DFT results

- Mn6Co7 (No. 166), 4 GPa: SevenNet-l3i5 (machine-learned potential) mean atomic volume 11.0 Å^3/atom
- KRhF6 (No. 148): PBEsol mean atomic volume 14.5 Å^3/atom
- CuNCO (No. 8): r²SCAN+rVV10 mean atomic volume 12.5 Å^3/atom
- In3Ga2P2Bi3 (No. 160): PET-OMat-S (machine-learned potential) mean atomic volume 32.0 Å^3/atom
- Sc6InBAl4N12 (No. 8): PET-OMAD-S+D3(BJ) (machine-learned potential) mean atomic volume 11.9 Å^3/atom
- SrAl2ZrO6 (No. 123): MACE-MPA-0 (machine-learned potential) mean atomic volume 10.3 Å^3/atom
- IrCuAl2 (No. 67): HSEsol mean atomic volume 13.1 Å^3/atom
- Cu2O (Fd-3m): PET-OMAD-S (machine-learned potential) mean atomic volume 24.3 Å^3/atom [expt.: Cu2O (Pn-3m): volume = 12.96 Å³/atom (diffraction)]
- CoGaB2O6 (R-3), spins alternating (10-10) planes: PBEsol mean atomic volume 8.2 Å^3/atom
- Nb2AlN (No. 194), under biaxial strain of +2.4% in the (10-10) plane: MACE-MPA-0 (machine-learned potential) mean atomic volume 14.4 Å^3/atom
- CO2 (No. 136): r²SCAN+rVV10 mean atomic volume 13.1 Å^3/atom [expt.: CO2 (Pa-3): volume = 14.82 Å³/atom (150 K, diffraction)]
- FeN (No. 139): BEEF-vdW mean atomic volume 8.7 Å^3/atom [expt.: FeN (F-43m): volume = 9.99 Å³/atom (diffraction)]
- CuHf (No. 221): r2SCAN mean atomic volume 16.6 Å^3/atom
- La2Cu2AlInGa4 (Pmm2): MACE-MPA-0 (machine-learned potential) mean atomic volume 20.3 Å^3/atom
- CsKNa2Zn4P4 (No. 107): r2SCAN mean atomic volume 23.2 Å^3/atom
- Hf2NbIn (No. 63): HSE06 mean atomic volume 20.7 Å^3/atom